Simulation summary

We ran DFT-HSE06 on tetragonal CaB2C2 (space group #140) and found that its theoretical direct band gap is 1.68 eV.
Experimentally, Ag2GeS3 (Cmc21) has a volume of 22.06 Å³/atom (diffraction). When orthorhombic Ag2GeS3 (space group #36) is calculated with r2SCAN+rVV10, the average volume per atom is 21.9 Å³/atom.